First-principles data

At the PET-OMAD-S (machine-learned potential) level, trigonal B3N2As (space group P3m1, No. 156) (pressurized to 8 GPa) shows a V/N of 8.0 Å³ per atom.
According to r²SCAN+SOC, hexagonal CoIrNb (space group P63/mmc, No. 194) (pressurized to 8 GPa) has a V/N of 13.5 Å³ per atom.
According to DFT-PBEsol, trigonal Zn3PbSe3Te (space group P3m1, No. 156) has a V/N of 26.5 Å³ per atom.
At the DFT-HSE06 level, Ta3Ti2W (space group Cmmm) shows a V/N of 17.4 Å³ per atom.
At the DFT (LDA) level, cubic SnTa (space group P213, No. 198) shows a V/N of 19.1 Å³ per atom.
At the DFT-PBEsol level, tetragonal AuAgMgGeS4 (space group I-4, No. 82) shows a V/N of 21.6 Å³ per atom.
In the lab, AgPS3 (C2/m) shows a volume of 21.13 Å³/atom (diffraction). At the DFT (LDA) level, orthorhombic AgPS3 (space group Immm, No. 71) (remark: doubtful: it relaxed to a cell whose proportions differ from the given one's by over 8%) shows a V/N of 21.4 Å³ per atom.
At the DFT-r2SCAN level, rhombohedral SnCaNa2Br6 (space group R3, No. 146) shows a V/N of 31.9 Å³ per atom.
According to SevenNet-0 (machine-learned potential), WInO4 (space group P21/c) has a V/N of 12.7 Å³ per atom.
Measurements on PtB (P63/mmc) find a volume of 9.91 Å³/atom (diffraction). According to rSCAN, PtB (space group P4/nmm) has a V/N of 11.7 Å³ per atom.
At the DFT-HSE06 level, triclinic Mo8W2NbTa (space group P-1, No. 2) (+2.4% equibiaxial strain in (100)) shows a V/N of 16.2 Å³ per atom.
In experiments on HgS (F-43m), the volume is 25.05 Å³/atom (diffraction). According to DFT-PBEsol, HgS (space group Pmmn) has a V/N of 28.0 Å³ per atom.
At the DFT-r2SCAN level, Al3As2N (space group Cmc21) shows a V/N of 17.6 Å³ per atom.
According to optPBE-vdW, tetragonal ordered Cs0.5Na0.5Cl (space group P4/nmm, No. 129) has a V/N of 33.3 Å³ per atom.
According to DFT-HSE06, orthorhombic GaSc2Y2N5 (space group Immm, No. 71) has a V/N of 12.4 Å³ per atom.
At the PET-OMAD-S (machine-learned potential) level, orthorhombic MoV (space group Cmmm, No. 65) shows a V/N of 14.1 Å³ per atom.
At the HISS level, orthorhombic AlGaHf (space group Imma, No. 74) shows a V/N of 16.7 Å³ per atom.
At the DFT (LDA) level, orthorhombic Ga3InSb2As2 (space group Pmm2, No. 25) shows a V/N of 26.3 Å³ per atom.
As measured, SrCl2 (Fm-3m) has a volume of 28.23 Å³/atom (diffraction). At the DFT-HSE06 level, SrCl2 (space group P42/mnm) shows a V/N of 33.9 Å³ per atom.
At the r²SCAN+D3(BJ) level, monoclinic Hg3S2Se (space group C2, No. 5) shows a V/N of 24.9 Å³ per atom.
At the DFT-PBEsol level, monoclinic GeSiCSn (space group Cc, No. 9) (pressurized to 5 GPa) shows a V/N of 17.0 Å³ per atom.
According to DFT-HSE06, tetragonal ordered Si0.1Ge0.9 (space group I-4m2, No. 119) has a V/N of 22.6 Å³ per atom.
At the DFT-r2SCAN level, MgTlSbCl6 (space group P312) shows a V/N of 30.6 Å³ per atom.
According to MACE-MPA-0 (machine-learned potential), tetragonal AuLu2LiO2Te2 (space group P-4m2, No. 115) has a V/N of 19.4 Å³ per atom.
In the lab, unstrained Co2Ti (Fd-3m) shows a volume of 12.55 Å³/atom (diffraction). According to DFT-PBEsol, C15 Co2Ti (+2% equibiaxial strain in (110)) has a V/N of 12.0 Å³ per atom.
According to DFT-HSE06, orthorhombic Au5Cr (space group Cmmm, No. 65) (-0.75% equibiaxial strain in (001)) has a V/N of 17.2 Å³ per atom.
According to DFT-HSE06, InHf4N4 (space group I4/m) has a V/N of 14.2 Å³ per atom.
At the MACE-MPA-0 (machine-learned potential) level, tetragonal SnInCu2Pd2 (space group I4mm, No. 107) shows a V/N of 17.1 Å³ per atom.
According to PET-OMAD-S (machine-learned potential), orthorhombic CuMgAgS2 (space group Pccm, No. 49) (pressurized to 1.5 GPa) has a V/N of 18.4 Å³ per atom.
According to DFT-r2SCAN, monoclinic LuAcK2Se4 (space group P2/m, No. 10) has a V/N of 31.4 Å³ per atom.
At the DFT-r2SCAN level, cubic PdPtZrY (space group F-43m, No. 216) shows a V/N of 19.8 Å³ per atom.
At the optPBE-vdW level, monoclinic V2MgI6 (space group C2/m, No. 12) shows a V/N of 34.2 Å³ per atom.